First-principles data

SrHfPt in P4/nmm | r2SCAN meta-GGA | volume: 27 A^3/atom
Sn2F3Br in Cmcm | PET-MAD-S 1.6 (machine-learned potential) (remark: without LO-TO splitting) | highest-frequency Γ mode without LO–TO splitting: 413 1/cm
monoclinic Fe₂Pt₃Mn in #12 | PBEsol+DMFT (remark: not the ground state) | calculated bandgap energy: 0.0 eV
orthorhombic MgZn₂Se₃ in #36 | r2SCAN meta-GGA | lowest q = 0 optical phonon frequency ν_opt (minus sign if imaginary): 55.33 1/cm | average ε∞: 5.495 | zero-frequency electronic refractive index (directional average): 2.344
rhombohedral BaTiF₆ (barium fluorotitanate) in #166, uniaxial [11-20] strain of +1.2% | HSE06 hybrid DFT | calculated Eg^dir: 6.843 eV
trigonal TiPtS₃Se in #156 | rVV10 | B0: 49 GPa
rhombohedral FrOsF₆ in #166, +1% (10-10) biaxial strain | r2SCAN meta-GGA | magnetization M: 0.4 Bohr magnetons per atom
rhombohedral CoI₃ in #148, at a pressure of 1.5 GPa | vdW-DF-cx | volume: 28 A^3/atom
cubic InSnSb in #216 | r2SCAN+rVV10+SOC | volume: 32 A^3/atom
orthorhombic Y₂Ti₂SiGe in #74 | r2SCAN meta-GGA | volume: 21 A^3/atom
orthorhombic WNbMo₆ in #38 | HSE06 hybrid DFT (remark: doubtful: it includes the strain energy of another functional's geometry) | formation energy per atom: -0.1 eV/atom
rhombohedral BaSrLaRuO₆ in #146, uniaxial [11-20] strain of +3% | DFT (PBEsol) (remark: not the ground state) | volume: 15 A^3/atom
orthorhombic V₅Ni in #65, at a pressure of 6 GPa | r2SCAN meta-GGA (remark: without LO-TO splitting) | highest-frequency Γ mode without LO–TO splitting: 320 1/cm
ScRhCu2 in I4/mmm | r2SCAN meta-GGA | bulk resistivity × MFP, basal plane: 22.19 10⁻¹⁶ Ω m² | ρλ figure of merit for c-axis transport: 14.78 10⁻¹⁶ Ω m²
V4In2CO in P-3m1 | WC | mean density of states in a window of roughly ±0.2 eV centred on EF: 0.742 states/eV per atom
Ta2Pd in P4/nmm, at 2 GPa | HSE06 hybrid DFT | lowest q = 0 optical phonon frequency ν_opt (minus sign if imaginary): 84.48 1/cm
trigonal Ti₂ZrS₅Se in #156 | r2SCAN+rVV10 | volume: 21 A^3/atom
tetragonal Ca₅Bi₂O₂ in #123 | MACE-MPA-0 (machine-learned potential) | G_VRH: 28.65 GPa | isotropic Young's modulus in the Voigt–Reuss–Hill (VRH) scheme: 70.75 GPa | elastic stiffness c11: 68.06 GPa | elastic stiffness c12: 44.23 GPa | elastic stiffness c13: 22.44 GPa | elastic stiffness c33: 85.75 GPa
tetragonal Li₂TlAsSe₄ in #121 | HSE06 hybrid DFT | theoretical density: 4.876 g/cc | mean nearest-neighbour distance: 2.525 Å | cell length a: 6.949 Å | unit cell dimension c: 8.590 Å | average distance from the Se site to the atoms in its nearest-neighbour shell: 2.324 Å
trigonal Be₂CdZnS₄ in #156 | r2SCAN+D3(BJ)-ATM | total (electronic + ionic) dielectric constant: 8
orthorhombic Ta₇Al in #65 | r2SCAN meta-GGA (remark: doubtful: the average over energy may be far from the value at the Fermi level itself, and can even change the other way) | mean density of states in a window of roughly ±0.2 eV centred on EF: 1.121 states/eV per atom
rock-salt zirconium(III) nitride, -1.5% (111) biaxial strain | HSEsol | calculated bandgap energy: 0.0 eV; vs experiment: unstrained ZrN (Fm-3m): band gap 0 eV (a metal, no gap)
La4Ru4SiGe3 in I4mm | PET-OMAD-S (machine-learned potential) | volume: 21 A^3/atom
trigonal MgCuInSn in #156 | r2SCAN+SOC | volume: 22 A^3/atom